Compound  Space group  Method  Remark  Top optical phonon [cm-1]  experiment
lanthanum fluoride selenide (LaSeF)  P-6m2  r2SCAN  without LO-TO splitting  304  -
lithium calcium aluminum fluoride (LiCaAlF6)  P-31c  r2SCAN  without LO-TO splitting  711  -
CaCu5-type YNi5  -  r2SCAN  without LO-TO splitting  317  -
Cu2ZnSiTeSe3  Cm  r2SCAN  without LO-TO splitting  390  -
Bi2MoO6  Pbca  r2SCAN  has imaginary modes; without LO-TO splitting  906  Bi2MoO6 (gamma, Pca21): highest zone-centre phonon 853 cm⁻¹ (powder, Raman)
hexagonal antiperovskite Ba3SbN  -  r2SCAN+rVV10  without LO-TO splitting  453  -
NdZnAsO  P4/nmm  r2SCAN  without LO-TO splitting  482  -
zirconium dodecaboride (ZrB12)  Fm-3m  r2SCAN  without LO-TO splitting  1104  highest zone-centre phonon 1090 cm⁻¹ (single crystal, polarised Raman scattering)
rocksalt lead polonide  -  r2SCAN+rVV10  without LO-TO splitting  18  -
Pd2CrO6  P-1  r2SCAN+rVV10  without LO-TO splitting  603  -
BaPdTe  I41md  r2SCAN+rVV10  without LO-TO splitting  161  -
MgHg2S3  Imm2  r2SCAN+rVV10  without LO-TO splitting  356  -